{"compound": "FeIr2Be", "space_group": "Fm-3m", "system": "(210) surface", "method": "DFT (r2SCAN)", "work function [eV]": 4.57}
{"compound": "InRuO3", "space_group": "P6322, hexagonal", "method": "DFT (r2SCAN)", "largest atomic moment [μB]": 0.16, "magnetisation [T]": 0.06, "size of the spin polarisation at Fermi level [%]": 71, "lead of parallel spins over the best other order [meV per magnetic atom]": 6}
{"compound": "Zn2HfGeO6", "space_group": "R3, rhombohedral", "method": "r2SCAN+rVV10", "formation energy [eV per atom]": -2.35}
{"compound": "CrRu4Ga2Al", "space_group": "I4mm, tetragonal", "method": "DFT (r2SCAN)", "density [g/cm³]": 9.66, "energy above competing phases [meV/atom]": 7, "cohesive energy [eV/atom]": 5.10, "states at Fermi level [per eV per atom]": 0.94}
{"compound": "AgInS2", "space_group": "Pna21", "method": "HSE06, with r2SCAN's spin-orbit correction", "calculated band gap in the cell [eV]": 1.65, "measured": "band gap = 1.98 eV (300 K, polarized electroreflectance)"}
{"compound": "Zr3O (2-1-16)", "space_group": "R-3, rhombohedral", "method": "DFT (r2SCAN)", "surface energy [J/m²]": 1.88}
{"compound": "VFe", "space_group": "I4/mcm", "system": "(310) surface", "method": "DFT-PBEsol", "remark": "perhaps lowered by a distortion", "surface energy [J/m²]": 2.65}
{"compound": "MgMn4AlB4", "space_group": "Pmmm, orthorhombic", "method": "DFT (r2SCAN)", "volume [Å³ per atom]": 10.3}
{"compound": "KZnP", "space_group": "P63/mmc, hexagonal", "method": "r2SCAN+rVV10", "formation energy [eV per atom]": -0.58}
{"compound": "Bi3WO7", "space_group": "P1, triclinic", "method": "r2SCAN+U", "volume [Å³ per atom]": 14.9}
{"compound": "SrMnGe", "space_group": "P4/nmm, tetragonal", "method": "DFT (r2SCAN)", "volume [Å³ per atom]": 25.1}
{"compound": "Ti2V", "space_group": "P-3m1, trigonal", "method": "r2SCAN+D4", "shear modulus [GPa]": 40, "Young's modulus [GPa]": 107}
{"compound": "NdCoGe", "space_group": "P4/nmm, tetragonal", "method": "DFT (r2SCAN)", "remark": "4f moments left out", "largest atomic moment [μB]": 1.50, "magnetisation [T]": 0.00, "size of the spin polarisation at Fermi level [%]": 0.00, "lead of parallel spins over the best other order [meV per magnetic atom]": -32}
{"compound": "MgZnBeO3", "space_group": "Cmc21, orthorhombic", "method": "DFT (r2SCAN)", "formation energy [eV per atom]": -2.47}
{"compound": "Hf2TeO6", "space_group": "P21/c, monoclinic", "method": "r2SCAN+rVV10", "volume [Å³ per atom]": 12.4}
{"compound": "Mg2ZrAu", "space_group": "P4/mmm, tetragonal", "method": "DFT (r2SCAN)", "calculated band gap [eV]": 0.00}